Simulation summary

monoclinic NaHTe (space group No. 5) / HSEsol / calculated smallest direct gap: 3.263 eV
orthorhombic Na3Ba2CaP2Sb (space group No. 38) / HSE06 / calculated smallest direct gap: 1.587 eV
cubic AlVO4 (space group No. 216), under biaxial strain of +2% in the (001) plane / HSE06 / calculated smallest direct gap: 5.206 eV / energy relative to the unstrained cell: 4.049 meV/atom / mean in-plane stress, positive in tension: 1.570 GPa
trigonal GaAl2P2Sb (space group No. 156) / SCAN / calculated smallest direct gap: 0.918 eV
hexagonal LuSH (space group No. 187) / TM / calculated smallest direct gap: 2.185 eV
rhombohedral AuCoS2 (space group No. 166) / HSE06 / calculated smallest direct gap: 2.668 eV / hole mass (harmonic mean over directions): 0.520 m_e
tetragonal SrTiN2 (space group No. 129) / HSE06 / calculated smallest direct gap: 1.952 eV; vs experiment: band gap = 1.63 eV (polycrystal, optical absorption edge)
hexagonal ZnSe, uniaxial strain ε = +1% along [11-20] / r2SCAN / calculated smallest direct gap: 1.881 eV; vs experiment: unstrained ZnSe (wurtzite, P63mc): band gap = 2.8 eV (0 K, direct)
orthorhombic WMo3Te8 (space group No. 44) / GW (G0W0@r2SCAN) / calculated smallest direct gap: 1.344 eV
rhombohedral MgZnS2 (space group No. 160), at the lattice parameters of MgZnSe2 / r2SCAN / calculated smallest direct gap: 2.404 eV
rhombohedral In2Al2P3As (space group No. 160), under biaxial strain of +1.5% in the (0001) plane / r2SCAN / calculated smallest direct gap: 1.330 eV
tetragonal CsK2OCl (space group No. 127), at the lattice parameters of RbK2OCl / HSE06 / calculated smallest direct gap: 1.846 eV
weberite-type La3TaO7, uniaxial strain ε = -1% along [010] / rev-vdW-DF2 / calculated smallest direct gap: 3.647 eV; vs experiment: unstrained La3TaO7 (orthorhombic weberite, Cmcm): band gap = 4.6 eV
tetragonal MgLa2SiO6 (space group No. 87), under biaxial strain of +2.4% in the (001) plane / PBEsol / calculated smallest direct gap: 3.801 eV
monoclinic MgHg3SeTe2S (space group No. 6), at the lattice parameters of MgCd3SeTe2S / HISS / calculated smallest direct gap: 0.395 eV
trigonal CaCd2Sb2 (space group No. 164), external pressure of 6 GPa / GLLB-SC / calculated smallest direct gap: 0.789 eV
rhombohedral GeSb2Se4 (space group No. 166), uniaxial strain ε = -0.75% along [0001] / HSE06 / calculated smallest direct gap: 0.369 eV
Cs2O (space group Fm-3m), on the lattice of Rb2O / HSE06 / calculated smallest direct gap: 3.022 eV; vs experiment: unstrained Cs2O (R-3m): smallest direct gap = 2.2 eV (powder, 4.2 K, optical absorption)
rhombohedral InGa5BAs7 (space group No. 160), uniaxial strain ε = -3% along [0001] / HSE06 / calculated smallest direct gap: 0.171 eV / energy relative to the unstrained cell: 10.06 meV/atom / uniaxial stress, positive in tension: -4.728 GPa
CdCl2-type MgCl2 / optPBE-vdW / calculated smallest direct gap: 5.481 eV; vs experiment: band gap = 7.5 eV (estimated from Cl K X-ray emission and absorption spectra)
tetragonal FrCs4HBr4 (space group No. 87), uniaxial strain ε = +3% along [100] / mTASK / calculated smallest direct gap: 6.694 eV
trigonal Cd3Hg2Zn3S8 (space group No. 156), external pressure of 4.5 GPa / RS-DDH / calculated smallest direct gap: 1.821 eV
rhombohedral GaSb (space group No. 166), uniaxial strain ε = +2% along [0001] / r2SCAN+D3(BJ) (remark: doubtful: the gap is so narrow that the bands may be crossed or inverted) / calculated smallest direct gap: 0.082 eV; vs experiment: unstrained GaSb (F-43m): band gap = 0.67 eV (direct)
In5Ga2P5As2 (space group R3m), +1.5% biaxial strain in the (0001) plane, other dimensions held / r2SCAN+D3(BJ)-ATM / calculated smallest direct gap: 0.473 eV